MACE-MPA-0 (machine-learned potential) run on CuAg5Ge2 (space group Pmm2) finished: volume = 17.2 Å³ per atom
DFT (PBE) run on Sn (space group P63/mmc) finished: volume = 36.5 Å³ per atom [experiment: Sn (I41/amd): volume = 27.05 Å³/atom (diffraction)]
GFN1-xTB (tight binding) run on ordered Ga0.2Al0.8P0.2As0.8 (space group R3m), +1% biaxial strain parallel to (0001) finished: energy relative to the unstrained cell = 1.779 meV/atom, mean in-plane stress, positive in tension = 1.280 GPa
HSE06@PBE run on ZrSnS4, sheet, +1% biaxial strain in its plane finished: electron affinity = 6.11 eV
PBE0@PBE run on HgPNI2 (space group Amm2) finished: calculated smallest direct gap = 2.848 eV
PET-OMAD-S (machine-learned potential) run on Pt2Sb3 (space group P63/mmc) finished: shear modulus (Hill average) = 21.78 GPa, Young's modulus (Hill average) = 61.48 GPa, elastic constant C11 = 152.4 GPa, elastic constant C12 = 112.1 GPa, elastic constant C13 = 86.29 GPa, elastic constant C33 = 162.5 GPa
DFT (PBE) run on Sn2Cu3Ag3 (space group Pm), ε_[001] = -1%, uniaxial finished: longest distance from Ag to its first shell of neighbours = 3.125 Å, mean transverse strain = 0.355 %
r2SCAN meta-GGA run on B12PbSn (space group P4/mmm), at 6 GPa finished: calculated band gap = 1.02 eV
PBE+D3(BJ) run on VAsO5 (space group Pmn21), -0.75% biaxial strain parallel to (001) finished: lattice constant a = 3.569 Å, lattice constant b = 4.639 Å, lattice constant c = 11.02 Å, density = 3.747 g/cm³, mean distance to the nearest neighbour = 1.716 Å, shortest distance from O to its first shell of neighbours = 1.584 Å
revPBE run on alpha-GaN, +1.2% biaxial strain parallel to (0001) finished: calculated band gap = 1.70 eV [experiment: unstrained GaN (wurtzite, P63mc): band gap = 3.4 eV (optical)]
DFT (PBEsol) run on TaNiSi (space group F-43m) (remark: without LO-TO splitting) finished: highest zone-center phonon frequency = 309 cm⁻¹
DFT (PBE) run on GeS, freestanding sheet finished: electron affinity = 3.34 eV
DFT-LDA run on ordered W0.75Mo0.25Se1.5Te0.5 (space group P3m1), +0.75% biaxial strain parallel to (0001) finished: volume = 20.8 Å³ per atom
DFT (PBE) run on MgCu2SiO4 (space group P-3m1), at 9 GPa finished: change in volume = -6.273 %
DFT (PBE) run on TaFeAs (space group Pnma) finished: volume = 14.0 Å³ per atom
HSE06@PBE run on ordered Mg0.625Cd0.375S (space group P222) finished: calculated band gap = 3.41 eV
DFT (PBEsol) run on ordered InP0.5As0.5 (space group P-4m2) finished: elastic constant C44 = 38.59 GPa, Poisson's ratio (Hill average) = 0.293, Vickers hardness (empirical estimate) = 4.386 GPa, longitudinal speed of sound in a polycrystal = 4.365 km/s, transverse speed of sound in a polycrystal = 2.363 km/s, elastic Debye temperature = 262.4 K
SCAN run on FeBi2LuO6 (space group R-3), at 20 GPa finished: net magnetic moment = 0.10 μB per atom
SevenNet-l3i5 (machine-learned potential) run on HfN (space group P63/mmc) finished: formation energy = -1.76 eV per atom [experiment: HfN (cubic, Fm-3m): formation enthalpy = -373.6 kJ/mol, or -1.936 eV/atom (298 K)]
r²SCAN+SOC run on CsCl-type MgSc finished: volume = 23.3 Å³ per atom
PET-OMAD-S (machine-learned potential) run on Si8C7Ge (space group Pm), ε_[001] = +1.2%, uniaxial finished: energy relative to the unstrained cell = 2.029 meV/atom, uniaxial stress, positive in tension = 4.623 GPa
SevenNet-l3i5 (machine-learned potential) run on CuMg4O5 (space group I4/mmm) finished: volume = 9.6 Å³ per atom
r2SCAN meta-GGA run on ordered Ta0.5Nb0.5Ru3 (space group P4/mmm), ε_[100] = -1.5%, uniaxial (remark: doubtful) finished: energy relative to the unstrained cell = 2.406 meV/atom
DFT (PBEsol) run on ordered Na0.25Li1.75O (space group Cm), +0.5% biaxial strain parallel to (010) (remark: doubtful) finished: hole mass (harmonic mean over directions) = 2.385 m_e